Calculated properties

formula  space group  system  experiment  method  result
RhSbSe  P213  -  -  DFT-HSE06  ΔE_f -0.78 eV/atom
rhombohedral LaNiO3  -  -  bulk modulus 188 GPa (powder, room-temperature measurement)  DFT-r2SCAN  K_0 187 GPa
HfZr2Rh3  Cmcm  (100) surface  -  r²SCAN+rVV10  surface energy σ 2.21 J m-2
AgSi31B16P16  C2  -  -  DFT-r2SCAN  site magnetic moment (max.) 0.10 μB; magnetization 0.01 T
NaSbBr4  C2/c  -  -  DFT-HSE06  computed E_g (direct) 3.41 eV; computed fundamental gap including spin–orbit effects 3.27 eV
Rb2Hg3Te4  Pbcn  -  -  r²SCAN+rVV10  ΔE_f -0.60 eV/atom
Rb2Mo(O2)4 (rubidium tetraperoxomolybdate(VI))  P2_1/c  -  -  r²SCAN+rVV10  conduction-band density of states effective mass 11.62 m_e; valence-band DOS effective mass 12.45 m_e; smallest vertical gap to the next band up among states near the conduction band edge 0.00 eV; lightest principal electron mass 14.98 m_e; absolute CBM offset between spin channels 0.00 eV; energy separation to the next conduction band at the CBM 0.03 eV
BaSbBr  P2_1/m  neutral Br-site vacancy (V_Br), μ_Br at the Br-rich limit  -  r²SCAN+rVV10  defect formation enthalpy ΔH_f 4.42 eV
Zr2CuAl5  I4/mmm  -  -  DFT-r2SCAN  rigidity modulus 87 GPa; Young's modulus 209 GPa
Cu2SnSe2S  Cc  elements: metals  -  DFT-r2SCAN  minimum swap energy ΔE_swap over pairs of unlike atoms 0.98 eV
Cu2Al2TeSe3  C2  neutral Se-site vacancy (V_Se)  -  r²SCANh  change in total supercell magnetisation on introducing a vacancy 0.00 μB
CaB2C4  Amm2  -  -  r²SCAN+rVV10  rigidity modulus 87 GPa; Young's modulus 219 GPa
Nb3Te2  I4/mmm  -  -  r²SCAN+rVV10  volumetric mass density 7.86 g/cc; cohesive energy of the solid 5.48 eV/atom; D(E_F) 0.509 per eV per atom
La3IrPt  C2/m  -  -  DFT-r2SCAN  K_0 56 GPa
α-rhodium sesquioxide  -  NSP calculation  -  DFT-r2SCAN  volume 10.6 Å3/atom
FeTi2O5  Cmcm  -  -  DFT-HSE06  computed band-gap energy 2.03 eV